Calculated properties

Compound	Space group	System	Theory	Remark	Enthalpy of formation [eV atom⁻¹]	experiment
PtCoFe	#156	-	MACE-MPA-0 (machine-learned potential)	-	-0.01	-
SnZnLi$_{2}$S$_{4}$	#82	-	SevenNet-0 (machine-learned potential)	-	-0.91	-
beta-Si3N4	P63/m	-	PBE+D3(BJ)	doubtful: it includes the strain energy of another functional's geometry	-1.22	formation enthalpy -828 kJ/mol, or -1.226 eV/atom (powder, 298.15 K, fluorine combustion calorimetry)
ordered In$_{0.25}$Ga$_{0.75}$Te	#156	-	PBE+D3(BJ)	-	-0.29	-
diaspore (HAlO$_{2}$)	#62	-	PBE	-	-2.33	formation enthalpy -238.6 kcal/mol (diaspore)
GaPbAg$_{4}$La$_{2}$	#166	-	PBEsol	doubtful: it includes the strain energy of another functional's geometry	-0.31	-
ordered Ga$_{0.5}$Al$_{0.5}$P	#160	R3m-ordered, unlike-pair fraction 25%	PBE	-	-0.53	-
SnTaSe$_{4}$	#164	-	LDA	doubtful: it includes the strain energy of another functional's geometry	-0.42	-
ordered Mg$_{0.375}$Zn$_{0.625}$O	#38	-	PBE	-	-1.88	-
BiNbLi$_{2}$O$_{6}$	#146	-	PW91	doubtful: it includes the strain energy of another functional's geometry	-1.82	-
PbHgMn$_{2}$	#123	-	PBEsol	not the ground state; doubtful: it includes the strain energy of another functional's geometry	0.48	-
ordered Ta$_{1.5}$Nb$_{0.5}$O$_{5}$	#6	-	PBEsol	-	-2.86	-
In$_{4}$CdMgSe$_{8}$	#216	-	PBE	-	-0.62	-
ScCuCl$_{4}$	#10	-	PBE+D3(BJ)	-	-1.59	-
Cu$_{3}$Co	#47	-	PBEsol	-	0.13	-
HfGeW2O10	Pmm2	-	r2SCAN	doubtful: it includes the strain energy of another functional's geometry	-2.37	-
ordered Sn$_{1.5}$Ge$_{0.5}$C	#156	-	PET-OMat-S (machine-learned potential)	doubtful: it includes the strain energy of another functional's geometry	0.72	-
HfZrSr$_{2}$O$_{6}$	#87	-	MACE-MPA-0 (machine-learned potential)	-	-3.47	-
AlB3N2P2	Pmm2	-	rev-vdW-DF2	-	-0.27	-
MgSnO2	P4mm	-	LDA	doubtful: it includes the strain energy of another functional's geometry	-1.99	-
Ba$_{4}$NaSb$_{3}$O	#140	-	PBE	-	-1.33	-
Hf3Cr2In3	P63/mcm	-	PBE	-	0.08	-
SnSiO4	P63	-	LDA	doubtful: it includes the strain energy of another functional's geometry	-2.30	-
Zn$_{2}$Hg$_{2}$S$_{3}$Se	#156	-	RPBE	-	-0.52	-
RuTiBa$_{2}$O$_{6}$	#225	-	MACE-MPA-0 (machine-learned potential)	-	-2.57	-
Hg$_{3}$SeTe$_{2}$	#119	-	MACE-MPA-0 (machine-learned potential)	-	-0.19	-
ordered NiGe$_{0.25}$Si$_{0.75}$	#6	-	r2SCAN+rVV10	doubtful: it includes the strain energy of another functional's geometry	-0.42	-
CuLiNa$_{6}$S$_{4}$	#12	-	revPBE	doubtful: it includes the strain energy of another functional's geometry	-0.95	-
Na$_{2}$Si$_{2}$O$_{5}$	#37	-	SevenNet-0+D3(BJ) (machine-learned potential)	-	-2.59	Na2Si2O5 (phase not stated): formation enthalpy -2470.1 kJ/mol, or -2.8445 eV/atom (298.15 K, solution calorimetry)
Ti3Hf3C4Si2	P3m1	-	LDA	doubtful: it includes the strain energy of another functional's geometry	-0.89	-
SnHfO$_{4}$	#88	-	MACE-MPA-0+D3(BJ) (machine-learned potential)	-	-2.78	-
CsRbHfI6	F-43m	-	MACE-MPA-0 (machine-learned potential)	-	-1.40	-